Task: estimate the DFT-r2SCAN result for a substitutional Rh impurity at the Ir site in cubic Sn2Ir (No. 225) (1 of 8 replaced).
Answer: lattice constant a 6.360 Å, mean distance from the doped site to its 8 nearest neighbours 2.749 Å and change in volume per atom -0.090 %

Task: estimate the DFT-r2SCAN result for La substituting for Ba (5-fold site) in Ba5Al5Si (P-6m2) (1 in 15).
Answer: lattice constant a 5.972 Å, lattice constant c 11.03 Å, mean distance from the doped site to its 5 nearest neighbours 3.288 Å and change in volume per atom -1.558 %

Task: estimate the DFT-PBEsol result for B2 RuAl (Pm-3m).
Answer: lattice constant a 2.976 Å
When RuAl (Pm-3m) is measured, a = 2.992 Å (diffraction).

Q: What does DFT-r2SCAN give for a substitutional Mn impurity at the Co site (next to 5 Si and 3 V) in rhombohedral Co2VSi3 (No. 160) (1 of 8 replaced)?
A: The lattice constant a is 3.738 Å, the lattice constant c is 19.24 Å, the mean distance from the doped site to its 8 nearest neighbours is 2.311 Å and the change in volume per atom is 0.634 %.

Task: estimate the DFT-r2SCAN result for PtAg4 (R-3m).
Answer: lattice constant a 2.846 Å and lattice constant c 35.61 Å

Task: estimate the DFT-r2SCAN result for Zr substituting for Mo (12-fold site) in Mo3B2 (P4/mbm) (1 in 18).
Answer: lattice constant a 6.044 Å, lattice constant c 3.167 Å, mean distance from the doped site to its 12 nearest neighbours 2.673 Å and change in volume per atom 1.433 %

Q: What does DFT-PBEsol give for hexagonal InNi2CoSb (No. 187)?
A: The lattice constant a is 4.125 Å and the lattice constant c is 5.119 Å.

Task: estimate the DFT-r2SCAN result for hexagonal Al3Co (No. 194).
Answer: lattice constant a 4.116 Å and lattice constant c 7.500 Å

Task: estimate the DFT-r2SCAN result for a substitutional Ga impurity at the Sn site in trigonal SnGeSi4 (No. 164) (1 of 6 replaced).
Answer: lattice constant a 3.965 Å, lattice constant c 19.75 Å, mean distance from the doped site to its 4 nearest neighbours 2.406 Å and change in volume per atom -1.454 %

Q: What does DFT-PBEsol give for L21 AlCo2Ta?
A: The lattice constant a is 5.889 Å, the density is 10.60 g/cm³, the mean distance to the nearest neighbour is 2.550 Å and the mean distance from Co to its 8 nearest neighbours is 2.550 Å.
As measured, it has a = 5.927 Å (L2_1 (Heusler)).

Q: What does DFT-PBEsol give for a (110)-oriented film of niobium(II) oxide (NbO) (thickness ≈ 10 Å)?
A: The lattice constant a is 4.190 Å, the lattice constant b is 5.926 Å, the mean distance to the nearest neighbour is 2.011 Å and the height between the outermost atoms is 8.546 Å.

Task: estimate the DFT-PBEsol result for a substitutional Zn impurity at the Co site (site 3 of 4) in hexagonal Co7Rh3 (No. 187) (14.3% Zn doping).
Answer: lattice constant a 2.589 Å, lattice constant c 20.37 Å, mean distance from the doped site to its 12 nearest neighbours 2.589 Å and change in volume per atom 1.847 %

Q: What does DFT-HSE06 give for Mg substituting for Te (4-fold site) in Ga2Te5 (I4/m) (1 in 40)?
A: The lattice constant a is 8.129 Å, the lattice constant c is 6.912 Å, the mean distance from the doped site to its 4 nearest neighbours is 2.925 Å and the change in volume per atom is 0.165 %.

Task: estimate the r²SCAN+D3(BJ) result for a substitutional In impurity at the Sn site (site 2 of 2) in trigonal Sn3Zr2S10 (No. 164) (1 of 9 replaced).
Answer: lattice constant a 3.665 Å, lattice constant c 29.41 Å, mean distance from the doped site to its 6 nearest neighbours 2.615 Å and change in volume per atom -0.284 %

Task: estimate the DFT-r2SCAN result for Pd substituting for Li in LiSb3O8 (P21/c) (1 in 4).
Answer: lattice constant a 5.670 Å, lattice constant b 4.752 Å, lattice constant c 10.44 Å, mean distance from the doped site to its 6 nearest neighbours 2.172 Å and change in volume per atom 2.789 %

Q: What does DFT-r2SCAN give for a substitutional Si impurity at the Ga site (next to 7 Ga, 6 Ni and 1 Sc) in orthorhombic Ga7Ni5Sc (No. 44) (14.3% Si doping)?
A: The lattice constant a is 4.988 Å, the lattice constant b is 8.430 Å, the lattice constant c is 8.201 Å, the mean distance from the doped site to its 14 nearest neighbours is 2.802 Å and the change in volume per atom is -1.303 %.